First-principles data

| formula | symmetry | system | method | remark | result | experimental value |
|---|---|---|---|---|---|---|
| Rb2CaH4 | No. 139 | (110) plane strained biaxially by -3%, remaining dimensions unchanged | mBJ | doubtful | mean electron effective mass 1.01 electron masses | - |
| Fe2Co3Ni3 | No. 115 | (001) plane strained biaxially by +2.25%, remaining dimensions unchanged | PBEsol | - | net magnetic moment 1.50 μB per atom | - |
| double perovskite Ba2ScNbO6 | - | - | PBE | - | density 5.931 g/cm³; mean distance to the nearest neighbour 2.207 Å; lattice constant a 8.289 Å; mean distance from the Sc site to its 6 nearest neighbours 2.134 Å | a = 8.234 Å (X-ray powder diffraction) |
| MgCd2SeTe2 | No. 8 | - | PBEsol | - | mean electron effective mass 0.10 electron masses | - |
| Cd2Ga2O5 | P-3m1 | at 2 GPa | rev-vdW-DF2 | - | volume 11.6 Å³ per atom | - |
| CrAl3 | No. 221 | - | PBEsol | without LO-TO splitting | highest zone-center phonon frequency 366 cm⁻¹ | - |
| RuCoAl2 | P4/mmm | at 3 GPa | PET-OMat-S (machine-learned potential) | - | lowest optical phonon at the zone centre (negative if imaginary) 180.2 cm⁻¹ | - |
| TaNbMo3Mn | R3m | - | PBE | - | formation energy 0.03 eV per atom | - |
| ZnGaPS | No. 160 | (0001) plane strained biaxially by -0.5% | PBEsol | - | volume 19.6 Å³ per atom | - |
| Lu2Si2O7 | C2/m | - | optB88-vdW | - | calculated band gap 4.78 eV | optical gap 7.15 eV (10 K, exciton peak in synchrotron VUV luminescence excitation) |
| rhombohedral Ni3Se2 | - | - | PBEsol | - | density of states within about 0.2 eV of the Fermi level 0.407 states/eV per atom | - |
| Na3In2F5 | I4/mmm | - | SevenNet-l3i5 (machine-learned potential) | - | formation energy -2.31 eV per atom | - |
| ordered W0.5Mo0.5Se2 | No. 187 | (0001) plane strained biaxially by +0.75% | PBE+D3(BJ) | - | strain normal to the (0001) plane -0.293 % | - |
| ordered LaSe0.75S0.25 | No. 221 | - | rev-vdW-DF2 | - | shear modulus (Hill average) 31.68 GPa; Young's modulus (Hill average) 83.51 GPa; elastic constant C11 192.8 GPa; elastic constant C12 18.16 GPa; elastic constant C44 13.47 GPa | - |
| ordered AlP0.75As0.25 | No. 38 | uniaxially strained by -1.2% along [010] | PBEsol | without LO-TO splitting | highest zone-center phonon frequency 430 cm⁻¹ | - |
| CdZn2O3 | No. 119 | (001) plane strained biaxially by +1.5% | mBJ | - | calculated band gap 1.85 eV | - |
| Ta2WSi6 | No. 21 | - | MACE-MPA-0 (machine-learned potential) | - | shear modulus (Hill average) 174.6 GPa; Young's modulus (Hill average) 432.8 GPa | - |
| CdSnO2 | No. 129 | - | r²SCAN | - | density of states within about 0.2 eV of the Fermi level 0.171 states/eV per atom | - |
| TaW5N6 | C2/m | - | MACE-MPA-0 (machine-learned potential) | - | lowest optical phonon at the zone centre (negative if imaginary) 92.58 cm⁻¹ | - |
| Ag5CoSn2 | No. 25 | P = 2.5 GPa | BLYP | - | density of states at the Fermi level 0.583 states/eV per atom; spin polarisation near the Fermi level -53.72 %; largest spin moment on one atom 1.204 μB | - |
| BaZrTe3 | No. 194 | - | PBEsol | - | formation energy -1.18 eV per atom | - |
| Sn3Ge7 | R3m | - | r2SCAN+rVV10 | - | density of states within about 0.2 eV of the Fermi level 0.094 states/eV per atom | - |
| AgCuAl | No. 156 | under uniaxial strain of +2.4% in the [0001] direction, other dimensions fixed | vdW-DF2 | - | density of states within about 0.2 eV of the Fermi level 0.298 states/eV per atom; mean Fermi velocity 9.755 10⁵ m/s | - |
| TiMoSe2Te2 | P-6m2 | -0.8% biaxial strain in the (0001) plane | PBE+D3(BJ) | - | lattice constant a 3.381 Å; lattice constant c 13.36 Å; density 6.990 g/cm³; mean distance to the nearest neighbour 2.644 Å; shortest distance from Ti to its first shell of neighbours 2.738 Å; longest distance from Ti to its first shell of neighbours 2.738 Å | - |